DFT results

GaBP2 [P3m1] by PET-MAD-S 1.6 (machine-learned potential) → elastic constant C44 69.77 GPa, Poisson's ratio (Hill average) 0.209, Vickers hardness (empirical estimate) 12.21 GPa, longitudinal speed of sound in a polycrystal 7.644 km/s, transverse speed of sound in a polycrystal 4.638 km/s, elastic Debye temperature 608.9 K
B2 TiRu by DFT-PBEsol → elastic constant C44 94.44 GPa, Poisson's ratio (Hill average) 0.285, longitudinal speed of sound in a polycrystal 6.684 km/s, transverse speed of sound in a polycrystal 3.662 km/s, elastic Debye temperature 502.9 K
HfSiC2 [P-4m2], +1% biaxial strain in the (001) plane by DFT-PBEsol → elastic constant C44 26.10 GPa, energy relative to the unstrained cell 1.974 meV/atom, mean in-plane stress, positive in tension 2.519 GPa, Poisson's ratio (Hill average) 0.383, longitudinal speed of sound in a polycrystal 5.540 km/s, transverse speed of sound in a polycrystal 2.410 km/s
YAg2Al [Fm-3m] by DFT-PBEsol → elastic constant C44 25.95 GPa, Poisson's ratio (Hill average) 0.398, longitudinal speed of sound in a polycrystal 4.131 km/s, transverse speed of sound in a polycrystal 1.700 km/s, elastic Debye temperature 214.3 K
ordered InP0.75Sb0.25 [I-42m] by GFN1-xTB (tight binding) → elastic constant C44 23.01 GPa, Poisson's ratio (Hill average) 0.367, Vickers hardness (empirical estimate) 2.773 GPa, longitudinal speed of sound in a polycrystal 4.195 km/s, transverse speed of sound in a polycrystal 1.922 km/s, elastic Debye temperature 212.0 K
CaCd [Pm-3m], on the lattice of SrCd by DFT-PBE → elastic constant C44 15.52 GPa, Drude plasma energy (mean over directions) 5.645 eV, resistivity times mean free path, ρλ (mean over directions) 12.13 10⁻¹⁶ Ω m², Poisson's ratio (Hill average) 0.154, longitudinal speed of sound in a polycrystal 2.845 km/s, transverse speed of sound in a polycrystal 1.820 km/s
Ag2BC2 [I4/mmm] by MACE-MPA-0 (machine-learned potential) (remark: doubtful: it relaxed to a cell whose proportions differ from the given one's by over 8%) → elastic constant C44 13.19 GPa, Poisson's ratio (Hill average) 0.421, longitudinal speed of sound in a polycrystal 5.015 km/s, transverse speed of sound in a polycrystal 1.853 km/s, elastic Debye temperature 273.3 K
wurtzite cadmium(II) sulfide by Stillinger-Weber (force field) → elastic constant C44 39.02 GPa, Poisson's ratio (Hill average) 0.222, longitudinal speed of sound in a polycrystal 4.915 km/s, transverse speed of sound in a polycrystal 2.939 km/s, elastic Debye temperature 331.9 K [lab value: C44 14.87 GPa (hexagonal, single crystal, 298 K), Poisson's ratio 0.364 (isotropic average of measured elastic constants), longitudinal speed of sound 4.25 km/s (single crystal, low temperature, resonant Brillouin scattering), transverse speed of sound 1800 m/s (hexagonal, class 6mm, piezoelectrically stiffened shear mode v4D), Debye temperature 220 K (wurtzite)]
Pt (platinum) by DFT-PBE → elastic constant C44 63.99 GPa, Drude plasma energy (mean over directions) 8.488 eV, resistivity times mean free path, ρλ (mean over directions) 3.587 10⁻¹⁶ Ω m², Poisson's ratio (Hill average) 0.398, longitudinal speed of sound in a polycrystal 3.950 km/s, transverse speed of sound in a polycrystal 1.629 km/s [lab value: C44 76.5 GPa (fcc), plasma energy 6.6 eV (300 K, infrared Drude fit), Poisson's ratio 0.38 (293 K), longitudinal speed of sound 4.08 km/s (polycrystal), transverse speed of sound 1730 m/s (293 K)]
TiMo2 [I4/mmm] by PET-MAD-S 1.6 (machine-learned potential) → elastic constant C44 63.31 GPa, Poisson's ratio (Hill average) 0.303, longitudinal speed of sound in a polycrystal 5.589 km/s, transverse speed of sound in a polycrystal 2.972 km/s, elastic Debye temperature 392.6 K
Al3NP2 [P3m1] by PET-OMAD-S (machine-learned potential) → elastic constant C44 40.69 GPa, Poisson's ratio (Hill average) 0.307, Vickers hardness (empirical estimate) 6.629 GPa, longitudinal speed of sound in a polycrystal 7.817 km/s, transverse speed of sound in a polycrystal 4.124 km/s, elastic Debye temperature 535.7 K
Ta [Im-3m] by DFT-PBEsol → elastic constant C44 77.14 GPa, Poisson's ratio (Hill average) 0.349, longitudinal speed of sound in a polycrystal 4.225 km/s, transverse speed of sound in a polycrystal 2.036 km/s, elastic Debye temperature 261.4 K [lab value: C44 82 GPa (single crystal, 300 K), Poisson's ratio 0.35 (body-centered cubic), longitudinal speed of sound 4.1 km/s (polycrystal, 293 K), transverse speed of sound 2 km/s (293 K), Debye temperature 240 K (low-temperature value)]
VNbCP [R3m] by MACE-MPA-0 (machine-learned potential) → elastic constant C44 61.81 GPa, Poisson's ratio (Hill average) 0.319, longitudinal speed of sound in a polycrystal 6.807 km/s, transverse speed of sound in a polycrystal 3.511 km/s, elastic Debye temperature 502.8 K
TiTaNb2N4 [P4mm] by PET-OMat-S (machine-learned potential) → elastic constant C44 68.71 GPa, Poisson's ratio (Hill average) 0.321, longitudinal speed of sound in a polycrystal 6.973 km/s, transverse speed of sound in a polycrystal 3.580 km/s, elastic Debye temperature 542.1 K
Nb3W3Al2 [R32] by PET-OMAD-S (machine-learned potential) → elastic constant C44 100.5 GPa, Poisson's ratio (Hill average) 0.304, longitudinal speed of sound in a polycrystal 5.176 km/s, transverse speed of sound in a polycrystal 2.744 km/s, elastic Debye temperature 362.0 K
GaInAs2 [I-42d] by SevenNet-0 (machine-learned potential) → elastic constant C44 24.87 GPa, Poisson's ratio (Hill average) 0.311, Vickers hardness (empirical estimate) 3.134 GPa, longitudinal speed of sound in a polycrystal 3.805 km/s, transverse speed of sound in a polycrystal 1.994 km/s, elastic Debye temperature 222.5 K